First-principles data

Experimentally, MgAuGa (P-62m) has a volume of 17.62 Å³/atom (296 K, diffraction). MgAuGa in P-62m was studied in DFT-r2SCAN, where its average volume per atom equals 17.7 Å^3/atom.
Within DFT-r2SCAN, the (130) facet of Ba2GaN in No. 63 (remark: perhaps lowered by a distortion) is found to have a surface formation energy of 0.21 J m⁻².
The (221) facet of Ag2CdSiTe3Se in No. 8 was studied in DFT-r2SCAN, where its surface formation energy equals 0.29 J m⁻².
Within r2SCAN+rVV10, a neutral bismuth vacancy (VBi) in paraguanajuatite (bismuth triselenide) (in the bismuth-rich limit) is found to have an energy of formation of 2.88 eV.
SrCd2Cl6 in No. 60 was studied in DFT-HSE06, where its calculated bandgap equals 4.58 eV.
Within DFT-r2SCAN, the (010) facet of CaPtCd2 in No. 63 is found to have a surface formation energy of 0.75 J m⁻².
Within DFT-r2SCAN, LiPdSn2 in No. 160 is found to have an average volume per atom of 21.3 Å^3/atom.
Within DFT-r2SCAN, the (30-31) facet of Ti6ZnGa in No. 187 is found to have a surface formation energy of 1.92 J m⁻².
Within r2SCAN+rVV10, the (111) facet of Cu2MoBr6 in No. 12 is found to have a surface formation energy of 0.21 J m⁻².
Within r2SCAN+rVV10, TbAs3S6 in No. 11 is found to have an average volume per atom of 22.4 Å^3/atom.
Within G0W0@r2SCAN, TlBiO3 in No. 33 is found to have a calculated E_g^G₀W₀ of 2.33 eV.
Experimentally, Y (P63/mmc) has a volume of 33.01 Å³/atom (diffraction). Within DFT-r2SCAN, hcp Y in P63/mmc is found to have an average volume per atom of 33.7 Å^3/atom.
Within DFT-r2SCAN, Ti2CuSb3 in No. 115 (remark: the magnetic order is undecided) is found to have a largest atomic magnetic moment of 0.17 μ_B, a saturation magnetization of 0.04 T, a magnitude of the spin polarisation P at the Fermi energy of 15 % and an energetic preference for ferromagnetism over the lowest-lying alternative ordering of 0.0 meV per magnetic atom.
Within DFT-PBEsol, the (100) facet of LiTb16P15 in No. 229 is found to have a surface formation energy of 0.83 J m⁻².
Within r2SCAN+rVV10, Rb2ZrO3 in Pnma is found to have a density ρ of 4.46 g/cm3, an E_hull (compound itself excluded from the hull) of -46 meV per atom and a cohesion energy of 5.39 eV atom⁻¹.
Sc6Se2S in No. 162 was studied in r2SCAN+rVV10, where its bulk elastic modulus equals 75 GPa.